Calculated properties

Rh6B2Sn5 in P-62m, hexagonal by PBEsol+SOC => density of states N(E) averaged over approximately EF ± 0.4 eV 0.311 states/eV per atom
PdNi3SiGe3 in Pm, monoclinic by PBEsol => atomic volume 13.5 A^3/atom
CdZn3S3Se in P3m1 by Stillinger-Weber (force field) (remark: without LO-TO splitting) => ω_max(Γ) 453 cm⁻¹
Pt3RuSiGe3 in Pm, monoclinic by PBEsol => density ρ 12.53 g/cm^3, avg. NN distance rNN 2.449 angstrom, lattice parameter a 5.530 angstrom, b lattice parameter 3.625 angstrom, unit-cell parameter c 6.165 angstrom, β (conventional cell) 90.26 °
wurtzite ZnTe in P63mc by HSE03 => theoretical band gap 2.12 eV; vs lab value: ZnTe (P63mc): band gap 2.3 eV (nanostructure, micro-photoluminescence of single nanowires at room temperature)
Sr2TiSnO6 in P4/mmm, tetragonal by LAK => theoretical band gap 2.42 eV
HfTi3Si4 in Pmn21, orthorhombic, Pmn21 configuration, 20% heteroatomic pairs by r2SCAN => enthalpy of formation -0.81 eV atom⁻¹
Fe2CoPd in P4/mmm, tetragonal, biaxial ε∥ = -1.2%, (001) plane by PBE => lattice parameter a 2.710 angstrom, unit-cell parameter c 6.853 angstrom, density ρ 9.143 g/cm^3, avg. NN distance rNN 2.514 angstrom, shortest Fe–neighbor distance in the first coordination shell 2.454 angstrom, d_max from Fe to its first coordination shell 3.068 angstrom
Ni2Cu3Al3 in C2/m by vdW-DF-cx => enthalpy of formation -0.28 eV atom⁻¹
GaAlNP in Pmm2, orthorhombic by MACE-MPA-0 (machine-learned potential) => lowest zone-center optical phonon frequency (negative if imaginary) 143.0 cm⁻¹
WRuO4 in Cmmm, orthorhombic by PW91 => density of states N(E) averaged over approximately EF ± 0.2 eV 0.473 states/eV per atom
HfGeTi2O8 in Pmm2, +2.25% shear strain between [010] and [001] by LDA => theoretical band gap 2.09 eV
In7P5As2 in R3m, rhombohedral, biaxial ε∥ = +1.5%, (0001) plane by PBE => lattice parameter a 4.324 angstrom, unit-cell parameter c 72.44 angstrom, density ρ 4.706 g/cm^3, avg. NN distance rNN 2.605 angstrom, shortest As–neighbor distance in the first coordination shell 2.660 angstrom, d_max from As to its first coordination shell 2.677 angstrom
SnO2 in P6322, hexagonal by PBEsol => theoretical band gap 1.90 eV; vs lab value: SnO2 (rutile, P42/mnm): band gap 3.8 eV (powder, UV-vis-NIR diffuse reflectance)
ScTaO4 in Pc, at 3 GPa by SevenNet-l3i5 (machine-learned potential) => atomic volume 11.0 A^3/atom
NbWAs2P2 in Cm, monoclinic, uniaxial strain ε = -1.5% along [001] by r2SCAN => atomic volume 16.5 A^3/atom
Na2GeO3 in Cmc21, orthorhombic by PBEsol => theoretical Eg^dir 3.341 eV
InB3N4 in Imm2, orthorhombic by PET-MAD-S 1.6 (machine-learned potential) (remark: doubtful: it includes the strain energy of another functional's geometry) => enthalpy of formation -0.18 eV atom⁻¹
CoPtNi in I4mm, tetragonal by PET-OMat-S (machine-learned potential) => lowest zone-center optical phonon frequency (negative if imaginary) 130.6 cm⁻¹
Ca4ZrO6 in R-3c by PBEsol => density ρ 3.885 g/cm^3, avg. NN distance rNN 2.175 angstrom, lattice parameter a 9.491 angstrom, unit-cell parameter c 11.42 angstrom, average Ca-site bond length (first coordination sphere) 2.534 angstrom
V5B2As in I4/mcm, tetragonal by PBE => lattice parameter a 5.803 angstrom, unit-cell parameter c 10.84 angstrom
GaAlSb2 in Cm, monoclinic, uniaxial strain ε = +0.8% along [001] by LDA => d_max from Ga to its first coordination shell 2.640 angstrom, ⟨ε⊥⟩ -0.235 %
C in Fd-3m by PBEsol (remark: without LO-TO splitting) => ω_max(Γ) 1307 cm⁻¹; vs lab value: highest zone-centre phonon 1332 cm⁻¹ (diamond, single crystal, Raman)
IrPt2NiSi4 in Pm, monoclinic, biaxial ε∥ = -3%, (001) plane by PBEsol => atomic volume 13.5 A^3/atom